{"compound": "hexagonal Ti-Rh-Al compound TiRhAl2", "space_group": "P-6m2, hexagonal", "method": "r2SCAN", "orientationally averaged ρλ figure of merit [10⁻¹⁶ Ω m²]": 9.880, "ρλ perpendicular to the c-axis [10⁻¹⁶ Ω m²]": 8.284, "ρλ along the c-axis [10⁻¹⁶ Ω m²]": 16.08, "Poisson's ratio (Hill)": 0.264, "isotropic aggregate V_P [km/s]": 6.597, "polycrystalline transverse sound velocity [km/s]": 3.734}
{"compound": "AlB2-type NbB2", "space_group": "P6/mmm", "experimental value": "Debye temperature 720 K (300 K)", "method": "PBEsol", "elastic stiffness c44 [GPa]": 240.8, "Poisson's ratio (Hill)": 0.202, "isotropic aggregate V_P [km/s]": 9.303, "polycrystalline transverse sound velocity [km/s]": 5.685, "Θ_D (elastic) [K]": 895.4}
{"compound": "phi-AgIn2", "method": "PW91", "remark": "doubtful: it includes the strain energy of another functional's geometry", "ΔE_f [eV/atom]": -0.01}
{"compound": "rhombohedral Sb", "space_group": "R-3m, rhombohedral", "method": "WC", "remark": "doubtful", "DOS within ~0.2 eV of E_F [states/eV per atom]": 0.085}
{"compound": "Au2S", "space_group": "Pn-3m", "method": "PBEsol", "computed E_g (direct) [eV]": 1.908}
{"compound": "wurtzite AlN", "space_group": "P6_3mc, hexagonal", "experimental value": "band gap 6.2 eV (2H, direct)", "method": "HSE06", "computed bandgap [eV]": 5.49}
{"compound": "rhombohedral scandium gallium aluminum nitride Sc2GaAlN4", "space_group": "R3m, rhombohedral", "method": "TPSS", "harmonic average of the effective mass of holes over crystal directions [mₑ]": 0.615}
{"compound": "LaAuGe", "space_group": "P63mc", "system": "at 1 GPa", "experimental value": "LaAuGe (P63mc) at ambient pressure: a = 4.462, c = 8.161 Å (diffraction)", "method": "r2SCAN", "cell length a [angstrom]": 4.480, "lattice constant c [angstrom]": 8.159, "density [g cm⁻³]": 9.568, "nearest-neighbor distance averaged over all atoms [angstrom]": 2.795, "distance from germanium to the closest atom in its first coordination shell [angstrom]": 2.601, "longest center-to-vertex distance in the Ge coordination polyhedron [angstrom]": 2.601}
{"compound": "rock-salt ScSb", "method": "PBEsol", "300 K electron mean free path [nm]": 25.61}
{"compound": "fluorite-type PtAl2", "method": "MEAM (force field)", "min. optical phonon freq. at Γ (imag. as negative) [1/cm]": 346.8}
{"compound": "cubic Sc-Bi compound ScBi", "space_group": "Fm-3m, cubic", "system": "lattice fixed to that of ScSb", "method": "PBEsol", "DOS within ~0.2 eV of E_F [states/eV per atom]": 0.194, "mean Fermi velocity ⟨v_F⟩ [10⁵ m/s]": 6.887, "Hill shear modulus [GPa]": 38.53, "isotropic Young's modulus in the Voigt–Reuss–Hill (VRH) scheme [GPa]": 100.5, "elastic stiffness c11 [GPa]": 202.0, "elastic stiffness c12 [GPa]": 27.37}
{"compound": "AlB2-type YB2", "space_group": "P6/mmm", "system": "-1% uniaxial strain along [11-20]", "method": "LDA", "min. optical phonon freq. at Γ (imag. as negative) [1/cm]": 359.7}
{"compound": "HfS2", "space_group": "P21/c", "method": "PET-OMAD-S (machine-learned potential)", "V/N [Å3/atom]": 19.4}
{"compound": "antifluorite K2Te", "experimental value": "volume 45.15 Å³/atom (diffraction)", "method": "PBEsol", "V/N [Å3/atom]": 43.7}
{"compound": "trigonal strontium tin antimonide SrSn2Sb2", "space_group": "P-3m1, trigonal", "method": "PBEsol", "ΔE_f [eV/atom]": -0.32}
{"compound": "B2 RuTi", "space_group": "Pm-3m", "experimental value": "a = 3.06 Å", "method": "PBEsol", "density [g cm⁻³]": 8.752, "nearest-neighbor distance averaged over all atoms [angstrom]": 2.638, "cell length a [angstrom]": 3.046, "average distance from the Ti site to its 8 nearest neighbors [angstrom]": 2.638}
{"compound": "rock-salt TiN", "space_group": "Fm-3m", "system": "at 5 GPa", "experimental value": "TiN (Fm-3m) at ambient pressure: Poisson's ratio 0.25, longitudinal speed of sound 9.4 km/s (Brillouin scattering), transverse speed of sound 5.72 km/s (Brillouin scattering), Debye temperature 650 K; TiN (cubic, Fm-3m) at ambient pressure: C44 163 GPa", "method": "PBEsol", "elastic stiffness c44 [GPa]": 177.1, "Poisson's ratio (Hill)": 0.229, "isotropic aggregate V_P [km/s]": 10.40, "polycrystalline transverse sound velocity [km/s]": 6.168, "Θ_D (elastic) [K]": 972.7}
{"compound": "delta-Al3Ni2", "system": "at a pressure of 4 GPa", "method": "PET-MAD-S 1.6 (machine-learned potential)", "V/N [Å3/atom]": 13.2}
{"compound": "rhombohedral TaSiC2", "space_group": "R-3m, rhombohedral", "method": "PET-MAD-S 1.6 (machine-learned potential)", "bulk modulus B_0 [GPa]": 262}
{"compound": "cubic La-Pb compound LaPb3", "space_group": "Pm-3m, cubic", "method": "PET-OMAD-S (machine-learned potential)", "remark": "without LO-TO splitting", "highest optical phonon frequency at Γ [1/cm]": 103}
{"compound": "trigonal TaMoCN", "space_group": "P3m1, trigonal", "method": "RPBE", "DOS within ~0.2 eV of E_F [states/eV per atom]": 0.263, "mean Fermi velocity ⟨v_F⟩ [10⁵ m/s]": 3.696}
{"compound": "CrB-type TaB", "experimental value": "volume 11.21 Å³/atom (diffraction)", "method": "PBEsol", "V/N [Å3/atom]": 11.1}
{"compound": "CaF2-type CoSi2", "system": "at a pressure of 15 GPa", "method": "MACE-MPA-0 (machine-learned potential)", "min. optical phonon freq. at Γ (imag. as negative) [1/cm]": 354.9}
{"compound": "trigonal Pd-Cu-In compound Pd2CuIn", "space_group": "P3m1, trigonal", "method": "r2SCAN", "V/N [Å3/atom]": 15.9}
{"compound": "cubic Rb4IF3", "space_group": "Pm-3m, cubic", "method": "PET-OMAD-S (machine-learned potential)", "Hill shear modulus [GPa]": 9.71, "isotropic Young's modulus in the Voigt–Reuss–Hill (VRH) scheme [GPa]": 24.16, "ω_max(Γ) of the simulation cell [1/cm]": 178.8, "Poisson's ratio (Hill)": 0.244, "isotropic aggregate V_P [km/s]": 2.918, "polycrystalline transverse sound velocity [km/s]": 1.699}
{"compound": "hexagonal CdSe", "system": "under biaxial strain of -3% in the (0001) plane", "experimental value": "unstrained CdSe (α, P63mc): band gap 1.74 eV (298 K)", "method": "HSE06@PBE", "computed bandgap [eV]": 1.36}
{"compound": "Ti2CGe MAX phase", "space_group": "P6_3/mmc, hexagonal", "system": "+3% biaxial strain in (0001), no Poisson relaxation", "method": "r2SCAN", "DOS within ~0.2 eV of E_F [states/eV per atom]": 0.419, "E_strain [meV/atom]": 27.68, "avg. in-plane stress (+ = tension) [GPa]": 10.42}
{"compound": "trigonal magnesium phosphide Mg3P2", "space_group": "P-3m1, trigonal", "experimental value": "Mg3P2 (Ia-3): formation enthalpy -464.42 kJ/mol, or -0.96269 eV/atom (298 K)", "method": "PET-OMat-S (machine-learned potential)", "ΔE_f [eV/atom]": -0.65}
{"compound": "tetragonal hafnium titanium nitride HfTi2N3", "space_group": "I4/mmm, tetragonal", "method": "PW91", "ΔE_f [eV/atom]": -2.02}
{"compound": "LaIn3", "space_group": "Pm-3m", "system": "+1.5% uniaxial strain along [110]", "method": "PBEsol", "DOS within ~0.2 eV of E_F [states/eV per atom]": 0.526, "directionally averaged bare plasma frequency [eV]": 5.748, "orientationally averaged ρλ figure of merit [10⁻¹⁶ Ω m²]": 12.27, "E_strain [meV/atom]": 1.605, "axial stress under uniaxial loading (tensile positive) [GPa]": 1.281}
{"compound": "tetragonal sodium mercury oxide Na2HgO2", "space_group": "I4/mmm, tetragonal", "system": "under biaxial strain of -3% in the (001) plane", "method": "r2SCAN", "remark": "doubtful", "harmonic average of the effective mass of holes over crystal directions [mₑ]": 1.885}
{"compound": "cubic ordered AuAl0.75Ga1.25", "space_group": "P-43m, cubic", "method": "PBEsol", "bulk modulus B_0 [GPa]": 93}